First-principles data

Mn5FeSn2 in Amm2
functional: GGA-PBE
DOS near EF (about ±0.2 eV): 0.786 states/eV per atom
spin polarisation of the electronic states near the Fermi level: 4.15 %
maximum local spin moment: 1.850 μ_B

h-BN in P63/mmc
functional: MACE-MPA-0 (machine-learned potential)
remark: doubtful: it includes the strain energy of another functional's geometry
heat of formation: -1.33 eV atom⁻¹
experiment: formation enthalpy = -59.97 kcal/mol (hexagonal, 298 K, fluorine combustion calorimetry)

rhombohedral HgCs4P2 in R-3m
functional: rev-vdW-DF2
V/N: 45.2 Å3/atom

Mg4Ga2O7 in P63/mmc, at 8 GPa
functional: GGA-PBEsol
relative change in volume ΔV/V0: -4.781 %

rhombohedral BiNaO2 in R-3m, (10-10)-plane biaxial strain: +3%
functional: GGA-PBE
V/N: 16.3 Å3/atom
experiment: unstrained BiNaO2 (C2/c): volume = 15.60 Å³/atom (diffraction)

triclinic La3Sb3V2O14 in P1
functional: PBE+U
heat of formation: -2.73 eV atom⁻¹

orthorhombic CGeSi4 in Imm2
functional: GFN1-xTB (tight binding)
DOS near EF (about ±0.2 eV): 0.040 states/eV per atom

MoO3-II in P21/m
functional: rev-vdW-DF2
V/N: 12.8 Å3/atom
experiment: MoO3 (Pnma): volume = 12.69 Å³/atom (diffraction)

monoclinic Ni2PdCoSi8 in Cm, (010)-plane biaxial strain: +1.6%
functional: GGA-PBEsol
V/N: 13.7 Å3/atom

monoclinic Hg3Cd5Te8 in Cm
functional: Stillinger-Weber (force field)
remark: without LO-TO splitting
ω_max(Γ): 200 cm-1

trigonal GeSi2C2Sn in P3m1, (0001)-plane biaxial strain: +1.5%
functional: GGA-PBEsol
DOS near EF (about ±0.4 eV): 0.103 states/eV per atom
strain energy Es: 5.650 meV atom⁻¹
average in-plane stress (tensile positive): 3.870 GPa

HfPtSn in F-43m
functional: r²SCAN
V/N: 21.3 Å3/atom
experiment: volume = 20.94 Å³/atom (diffraction)

trigonal ZnMnAsBr in P3m1, at 4 GPa
functional: PW91
net magnetization: 1.06 μB per atom

KO3Cl phase II in R3m
functional: HSE06@PBE
calculated smallest valence-to-conduction band gap at the same k-point: 6.668 eV
experiment: KO3Cl (P21/m): band gap = 8.0 eV (reflection and photoemission yield spectra)

hexagonal CuPt in P-6m2
functional: MEAM (force field)
energy relative to the Cmmm phase: -115.0 meV atom⁻¹

Cr2O3 in R-3c, -0.5% biaxial strain in the (0001) plane
functional: GGA-PBEsol
strain perpendicular to the (0001) plane: 0.554 %